DFT results

1. Ba2NiAl3O8 (P21): PBE+U V/N 15.5 Å³/atom
2. Mo3Cr3Si2 (R32, #155), +1.5% uniaxial deformation along [0001]: r2SCAN meta-GGA V/N 13.1 Å³/atom
3. PdBi (Fm-3m, #225): r2SCAN meta-GGA V/N 22.9 Å³/atom; vs experiment: PdBi (P63/mmc): volume 22.04 Å³/atom (diffraction)
4. Ag12Sn3Sb (Pmm2, #25), +1% uniaxial deformation along [100]: DFT (PBEsol) V/N 18.3 Å³/atom
5. ordered Ge0.625Si0.375 (Cm, #8), +3% uniaxial deformation along [100]: DFT (PBEsol) V/N 22.2 Å³/atom
6. Sb2Te3 (R-3m, #166): PET-OMAD-S+D3(BJ) (machine-learned potential) V/N 29.6 Å³/atom; vs experiment: volume 31.24 Å³/atom (diffraction)
7. BaMnSb2 (I4/mmm, #139): r2SCAN meta-GGA V/N 31.0 Å³/atom; vs experiment: volume 31.22 Å³/atom (diffraction)
8. bridgmanite (MgSiO3), -0.75% uniaxial deformation along [100]: PET-MAD-S 1.6 (machine-learned potential) V/N 8.1 Å³/atom; vs experiment: unstrained MgSiO3 (Pnma): volume 8.12 Å³/atom (diffraction)
9. ilmenite-type MgTiO3: rigid-ion Morse (force field) V/N 10.6 Å³/atom; vs experiment: volume 10.25 Å³/atom (diffraction)
10. ordered In0.5Ga0.5Sb0.5As0.5 (R3m, #160): DFT (PBEsol) V/N 28.4 Å³/atom
11. TiNb2N3 (P-3m1, #164): r2SCAN meta-GGA V/N 10.3 Å³/atom
12. ordered In0.25Ga0.75Se0.5S0.5 (P3m1, #156): MACE-MPA-0+D3(BJ) (machine-learned potential) V/N 24.7 Å³/atom
13. ordered Sr0.5Ca0.5TiO3 (I4mm, #107): MACE-MPA-0 (machine-learned potential) V/N 12.2 Å³/atom
14. Th2MnN3 (C2/m, #12): r2SCAN meta-GGA V/N 14.5 Å³/atom
15. Bi2O2S (I4/mmm, #139): PET-MAD-S 1.6 (machine-learned potential) V/N 17.7 Å³/atom
16. Si3C2Ge (Imm2): PET-MAD-S 1.6 (machine-learned potential) V/N 13.1 Å³/atom